{"compound": "Al6P2As3Sb", "space_group": "Cm, monoclinic", "method": "PET-MAD-S 1.6 (machine-learned potential)", "remark": "without LO-TO splitting", "maximum zone-center phonon frequency (no LO-TO splitting) [1/cm]": 397}
{"compound": "InGa2AlO6", "space_group": "Cm", "system": "+1% biaxial strain in the (010) plane", "method": "DFT (PBE)", "d_max from Al to its first coordination shell [Å]": 1.827, "εzz (z normal to the (010) plane) [%]": -0.562}
{"compound": "ordered Sc0.75In0.25N", "space_group": "Pm-3m, cubic", "system": "-2.4% isotropic strain within the (001) plane", "method": "WC", "volume [Å³ per atom]": 11.3}
{"compound": "SrMgPt6O8", "space_group": "Pm-3, cubic", "method": "MACE-MPA-0 (machine-learned potential)", "Voigt–Reuss–Hill shear modulus [GPa]": 56.40, "Young's modulus (Voigt–Reuss–Hill average) [GPa]": 153.0, "C11 [GPa]": 257.2, "C12 [GPa]": 137.1, "C44 [GPa]": 54.08}
{"compound": "half-Heusler NiMnSb", "space_group": "F-43m, cubic", "system": "under an applied pressure of 10 GPa", "method": "DFT (r2SCAN)", "density of states N(E) averaged over approximately EF ± 0.2 eV [states/eV per atom]": 0.206, "average vF [10⁵ m/s]": 9.513, "spin polarization ratio near the Fermi energy [%]": 94.01, "largest on-site spin moment [μB]": 3.786, "expt.": "NiMnSb (F-43m) at ambient pressure: ordered moment 3.79 μB (for Mn, 15 K, polarized neutron scattering)"}
{"compound": "MnCu3", "space_group": "P4/mmm, tetragonal", "method": "WC", "remark": "not the ground state", "total magnetic moment per atom [μB per atom]": 0.90}
{"compound": "TiGeO4", "space_group": "P-4m2", "method": "DFT (LDA)", "volume [Å³ per atom]": 9.4}
{"compound": "ordered Ga0.375Al0.625As", "space_group": "P3m1, trigonal", "system": "-2.4% isotropic strain within the (11-20) plane", "method": "DFT (LDA)", "computed direct band gap [eV]": 0.666}
{"compound": "InI", "system": "two-dimensional (2D) nanosheet, uniaxially strained in-plane by +1%, normal to a shortest lattice vector", "method": "DFT (PBE)", "remark": "doubtful", "mh* (harmonic average over directions) [m0]": 0.279}
{"compound": "HgZnSn2O6", "space_group": "R3, rhombohedral", "method": "DFT (PBE)", "formation energy per atom [eV atom⁻¹]": -1.26}
{"compound": "Ba3Ti2O7", "space_group": "Fmm2", "method": "MACE-MPA-0+D3(BJ) (machine-learned potential)", "formation energy per atom [eV atom⁻¹]": -3.25}
{"compound": "Fe3NiB2", "space_group": "Fmm2, orthorhombic", "system": "under +3.38% shear between [001] and [100]", "method": "DFT (PBEsol)", "total magnetic moment per atom [μB per atom]": 0.98}